First-principles data

Crystal	Space group	System	experiment	Method	Result
tetragonal zinc aluminum selenide	I-42m	biaxial ε∥ = +1%, (110) plane	unstrained ZnAl2Se4 (I-4): density 4.37 g/cm³ (direct experimental density, not x-ray)	HSE06 hybrid DFT	unit-cell parameter a 5.471 Å; c-axis length 11.50 Å; crystal density 4.200 g/cc; average distance from each atom to its closest neighbor 2.424 Å; min. Zn–1NN distance 2.479 Å; distance from zinc to the furthest atom in its first coordination sphere 2.481 Å
tetragonal Co3Cu	I4/mmm	-	-	r2SCAN meta-GGA	unit-cell parameter a 3.535 Å; c-axis length 7.063 Å; crystal density 9.045 g/cc; average distance from each atom to its closest neighbor 2.498 Å
D022 vanadium trialuminide	I4/mmm	biaxial ε∥ = +0.5%, (110) plane	unstrained VAl3 (D0_22, I4/mmm): a = 3.78, c = 8.33 Å	r2SCAN meta-GGA	unit-cell parameter a 3.751 Å; c-axis length 8.282 Å; crystal density 3.758 g/cc; average distance from each atom to its closest neighbor 2.644 Å; min. V–1NN distance 2.644 Å; distance from vanadium to the furthest atom in its first coordination sphere 2.794 Å
double perovskite Ba2ScTaO6	Fm-3m	-	a = 8.231 Å (X-ray powder diffraction)	r2SCAN meta-GGA	unit-cell parameter a 8.237 Å; crystal density 7.091 g/cc; average distance from each atom to its closest neighbor 2.193 Å; mean bond length at the Ba site for 12-fold coordination 2.913 Å
orthorhombic AgCu2PS4	Pmn21	biaxial ε∥ = +0.8%, (001) plane	AgCu2PS4 (Pmn21): a = 7.632, b = 6.292, c = 6.176 Å (single crystal, 293 K, single-crystal X-ray diffraction, on the paper's own axes)	r2SCAN meta-GGA	unit-cell parameter a 7.695 Å; length of lattice vector b 6.318 Å; c-axis length 6.141 Å; crystal density 4.385 g/cc; average distance from each atom to its closest neighbor 2.188 Å; min. P–1NN distance 2.080 Å
orthorhombic YGaAl3N5	Imm2	biaxial ε∥ = +1.5%, (100) plane	-	r2SCAN meta-GGA	unit-cell parameter a 3.203 Å; length of lattice vector b 3.278 Å; c-axis length 23.26 Å; crystal density 4.211 g/cc; average distance from each atom to its closest neighbor 1.961 Å; min. Y–1NN distance 2.216 Å
trigonal Ga2AlN2P	P3m1	biaxial ε∥ = -2%, (11-20) plane	-	r2SCAN meta-GGA	unit-cell parameter a 3.322 Å; c-axis length 8.287 Å; crystal density 4.650 g/cc; average distance from each atom to its closest neighbor 1.990 Å; min. Ga–1NN distance 1.932 Å; distance from gallium to the furthest atom in its first coordination sphere 2.019 Å
orthorhombic Sc2AlN3	Immm	-	-	DFT (PBEsol)	unit-cell parameter a 3.061 Å; length of lattice vector b 4.419 Å; c-axis length 9.157 Å; crystal density 4.261 g/cc; average distance from each atom to its closest neighbor 2.126 Å; min. N–1NN distance 2.092 Å
rhombohedral ordered Ga0.8Al0.2P0.2As0.8	R3m	biaxial ε∥ = -0.75%, (0001) plane	-	HSE06 hybrid DFT	unit-cell parameter a 3.959 Å; c-axis length 48.99 Å; crystal density 4.769 g/cc; average distance from each atom to its closest neighbor 2.420 Å; min. Ga–1NN distance 2.407 Å; distance from gallium to the furthest atom in its first coordination sphere 2.459 Å
cubic Pd7Au	Fm-3m	-	-	r2SCAN meta-GGA	unit-cell parameter a 7.871 Å; crystal density 12.83 g/cc; average distance from each atom to its closest neighbor 2.783 Å
orthorhombic Y2Pt2Zn	Immm	-	-	r2SCAN meta-GGA	unit-cell parameter a 4.338 Å; length of lattice vector b 5.686 Å; c-axis length 8.318 Å; crystal density 10.25 g/cc; average distance from each atom to its closest neighbor 2.741 Å
B1 yttrium(III) phosphide	-	-	a = 5.662 Å (diffraction), density 4.388 g/cm³ (X-ray)	r2SCAN meta-GGA	unit-cell parameter a 5.681 Å; crystal density 4.344 g/cc; average distance from each atom to its closest neighbor 2.840 Å; mean bond length at the Y site for 6-fold coordination 2.840 Å
Ni3Rh	Pm-3m	-	-	r2SCAN meta-GGA	unit-cell parameter a 3.588 Å; crystal density 10.03 g/cc; average distance from each atom to its closest neighbor 2.537 Å; mean bond length at the Ni site for 12-fold coordination 2.537 Å
orthorhombic Si7C	Amm2	biaxial ε∥ = -1%, (010) plane	-	DFT (PBEsol)	unit-cell parameter a 3.592 Å; length of lattice vector b 7.403 Å; c-axis length 10.25 Å; crystal density 2.542 g/cc; average distance from each atom to its closest neighbor 2.130 Å; min. Si–1NN distance 1.979 Å
trigonal Hf3S3Se2Te	P3m1	biaxial ε∥ = +1.5%, (0001) plane	-	r2SCAN+D3(BJ)	unit-cell parameter a 3.776 Å; c-axis length 18.35 Å; crystal density 6.722 g/cc; average distance from each atom to its closest neighbor 2.632 Å; min. Se–1NN distance 2.672 Å; distance from selenium to the furthest atom in its first coordination sphere 2.675 Å
tetragonal AuCuIn4	P4/mmm	biaxial ε∥ = +0.5%, (110) plane	-	r2SCAN meta-GGA	unit-cell parameter a 4.530 Å; c-axis length 6.540 Å; crystal density 8.905 g/cc; average distance from each atom to its closest neighbor 2.763 Å; min. Au–1NN distance 2.842 Å; distance from gold to the furthest atom in its first coordination sphere 2.842 Å